Task: estimate the DFT-PBE result for CuAlTi2O6 (R3) (-1% uniaxial strain along [1-100]).
Answer: ⟨ε⊥⟩ 0.342 %

Task: estimate the PET-OMAD-S (machine-learned potential) result for copper aluminum ditelluride (R-3m).
Answer: G_Hill 29.67 GPa, E_VRH 78.68 GPa, Poisson's ratio (Voigt–Reuss–Hill average) 0.326, longitudinal wave velocity of the polycrystalline aggregate 4.165 km s⁻¹, S-wave velocity of the polycrystalline material 2.116 km s⁻¹ and Debye temperature from elastic wave velocities 253.3 K
In the lab, CuAlTe2 (chalcopyrite, I-42d) shows a Debye temperature of 303 K.

Task: estimate the DFT-r2SCAN result for Mn3Co3Pt2 (P4mm) (-2% biaxial strain in the (001) plane) (remark: not the ground state; doubtful).
Answer: E_strain 3.354 meV/atom

Task: estimate the PET-OMat-S (machine-learned potential) result for VRuSi (P-62m).
Answer: volume per atom 13.7 Å^3/atom

Task: estimate the TPSS result for Zr4AlN3 (P63/mmc).
Answer: N(E) within ~0.4 eV of EF 0.255 states/eV per atom

Task: estimate the SevenNet-l3i5 (machine-learned potential) result for HfZrTaN3 (P3m1).
Answer: lowest ω_opt(Γ) (< 0 if imaginary) 78.68 cm⁻¹

Q: What does BLYP give for PbVO2S (P4/mmm) (at 9 GPa)?
A: The total magnetic moment per atom is 0.19 μB per atom.

Q: What does WC give for Tl3SbS3 (R3m)?
A: The volume per atom is 26.5 Å^3/atom.

Q: What does PET-MAD-S 1.6 (machine-learned potential) give for YGa2 (P6/mmm)?
A: The G_Hill is 46.27 GPa, the E_VRH is 115.0 GPa, the single-crystal elastic constant C11 is 165.2 GPa, the single-crystal elastic constant C12 is 52.54 GPa, the single-crystal elastic constant C13 is 49.61 GPa and the single-crystal elastic constant C33 is 80.47 GPa.

Q: What does LDA (VWN) give for carbon (Fd-3m) (-2% biaxial strain in the (001) plane)?
A: The reciprocal of the direction-averaged inverse hole effective mass is 0.337 m0.
Measurements on C (diamond, Fd-3m) find a hole mass of 1.1 m_e (single crystal, 1e+16 carriers per cm³, 300 K, type IIb, p-type, optical).

Task: estimate the DFT-r2SCAN result for V3InO6 (R3) (no spin) (remark: doubtful: it includes the strain energy of another functional's geometry).
Answer: energy relative to the solution obtained from ferromagnetic initial spins 215.3 meV per V atom

Task: estimate the DFT-r2SCAN result for Mg3PAs (Pmm2) (+2% biaxial strain in the (001) plane).
Answer: calculated Eg 1.66 eV

Q: What does DFT-PBE give for HfTaC (P3m1) (remark: doubtful: the cell is unstable against strain in DFT)?
A: The single-crystal elastic constant C11 is 393.8 GPa, the single-crystal elastic constant C12 is 95.86 GPa, the single-crystal elastic constant C13 is 93.90 GPa, the single-crystal elastic constant C33 is 388.8 GPa and the single-crystal elastic constant C44 is -0.92 GPa.

Q: What does DFT-PBE give for selenium (C2/m)?
A: The volume per atom is 23.2 Å^3/atom.
When Se (P21/c) is measured, the volume is 29.81 Å³/atom (299 K, diffraction).

Q: What does DFT-PBEsol give for CoPt (Imm2)?
A: The total magnetic moment per atom is 1.09 μB per atom.
Experiment gives CoPt (L1_0, P4/mmm) a saturation moment per atom of 0.95 μB (sample only partially ordered, neutron diffraction).

Task: estimate the DFT-PBEsol result for Hf2ZrNbO8 (P2) (remark: doubtful: it includes the strain energy of another functional's geometry).
Answer: ΔEf -3.27 eV atom⁻¹

Task: estimate the MACE-MPA-0+D3(BJ) (machine-learned potential) result for HfSSe (P2/m) (-3% biaxial strain in the (100) plane).
Answer: volume per atom 21.6 Å^3/atom

Q: What does DFT-PBEsol give for AgScF4 (P4/mmm)?
A: The volume per atom is 16.9 Å^3/atom.

Task: estimate the MACE-MPA-0 (machine-learned potential) result for RbKLa2Te4 (C2/m) (+1% uniaxial strain along [001]).
Answer: E_strain 0.562 meV/atom and uniaxial stress (+ tensile, − compressive) 0.443 GPa

Q: What does DFT-PBEsol give for Li5SbO5 (C2/m) (-3% uniaxial strain along [001])?
A: The volume per atom is 9.5 Å^3/atom.
Experiment gives unstrained Li5SbO5 (C2/m) a volume of 9.64 Å³/atom (diffraction).

Q: What does DFT (LDA) give for L12 FePt3 (Pm-3m) (remark: not the ground state)?
A: The total magnetic moment per atom is 0.98 μB per atom.
Measurements on Fe0.25Pt0.75 (alloy, Fm-3m) find a saturation moment per atom of 0.94 μB (4.2 K, magnetization).

Q: What does DFT-HSE06 give for a freestanding sheet of indium monosulfide?
A: The calculated lowest direct band-gap energy E_dir is 2.667 eV.

Task: estimate the DFT-PBEsol result for ZrSiC2 (P3m1).
Answer: ΔEf -0.03 eV atom⁻¹

Q: What does DFT-PBE give for wurtzite gallium phosphide (P6_3mc) (remark: without LO-TO splitting)?
A: The highest optical phonon frequency at Γ is 354 cm⁻¹.
When GaP (F-43m) is measured, the highest zone-centre phonon is 364.2 cm⁻¹ (far-infrared ellipsometry).

Task: estimate the DFT-r2SCAN result for NaLaFeTaO6 (F-43m).
Answer: highest spin moment of any atom 4.136 μ_B

Q: What does DFT-PBE give for TaIr3O8 (Cmmm) (-2.25% uniaxial strain along [001])?
A: The E_strain is 5.522 meV/atom and the uniaxial stress (+ tensile, − compressive) is -6.662 GPa.

Task: estimate the revTPSS result for CoTi (Pm-3m).
Answer: N(E) within ~0.2 eV of EF 0.733 states/eV per atom, ⟨vF⟩ 3.958 10⁵ m/s, spin polarization P close to the Fermi level 65.29 % and highest spin moment of any atom 1.013 μ_B

Task: estimate the DFT-PBEsol result for Al6S7 (P2_1/m) (at 6 GPa).
Answer: a 8.117 Å, b 3.472 Å, unit-cell edge length c 15.36 Å, theoretical density 3.024 g/cm³, average nearest-neighbor distance ⟨dNN⟩ 2.358 Å and Al-site bond distance averaged over the first neighbor shell 2.501 Å

Q: What does PET-OMat-S (machine-learned potential) give for fcc copper (+2% uniaxial strain along [111])?
A: The volume per atom is 11.9 Å^3/atom.
Experimentally, unstrained Cu (Fm-3m) has a volume of 11.83 Å³/atom (diffraction).

Q: What does BLYP give for PbAl7 (P4/mmm)?
A: The lowest ω_opt(Γ) (< 0 if imaginary) is -44.70 cm⁻¹.

Task: estimate the WC result for KZnSb (P6_3mc).
Answer: calculated lowest direct band-gap energy E_dir 0.286 eV

Task: estimate the DFT-PBEsol result for InAlPSb (R3m) (+1% biaxial strain in the (0001) plane).
Answer: lowest ω_opt(Γ) (< 0 if imaginary) 49.12 cm⁻¹